First-principles data

Q: What does HSE06 hybrid DFT give for tetragonal SrTiO3 (I4/mcm) (+2% uniaxial strain along [100], other dimensions held)?
A: The calculated E<sub>gap</sub> is 3.2 eV.
In experiments on unstrained SrTiO3 (perovskite, I4/mcm), the band gap is 3.26 eV (single crystal, 3 K, optical absorption).

Task: estimate the HSE06 hybrid DFT result for trigonal AgTlGeBr<sub>6</sub> (P312).
Answer: calculated E<sub>gap</sub> 1.7 eV

Task: estimate the EV93 result for monoclinic AcZn<sub>2</sub>PAsN<sub>3</sub> (Cm).
Answer: calculated E<sub>gap</sub> 1.3 eV

Q: What does optB88-vdW give for δ-Pd<sub>2</sub>Al<sub>3</sub>?
A: The DOS near E<sub>F</sub> (about ±0.2 eV) is 0.241 states/eV per atom.

Q: What does r2SCAN meta-GGA give for monoclinic ScAlO<sub>3</sub> (P2<sub>1</sub>/m) ((100) biaxial strain, ε<sub>∥</sub> = +3%, ε<sub>⊥</sub> = 0) (remark: doubtful: two programs disagree under PBEsol)?
A: The energy relative to the unstrained structure is 23.81 meV atom⁻¹.

Task: estimate the HSE06+BSE result for tetragonal SnSiO<sub>4</sub> (I4<sub>1</sub>/a).
Answer: BSE refractive index at 589 nm 2.014

Task: estimate the r2SCAN+D4 result for monoclinic Si<sub>3</sub>C<sub>2</sub> (Cm) (biaxially strained by +1.6% in the (001) plane).
Answer: DOS near E<sub>F</sub> (about ±0.2 eV) 0.140 states/eV per atom

Task: estimate the BEEF-vdW result for trigonal K<sub>2</sub>BaO<sub>2</sub> (P-3m1).
Answer: compression modulus 21 GPa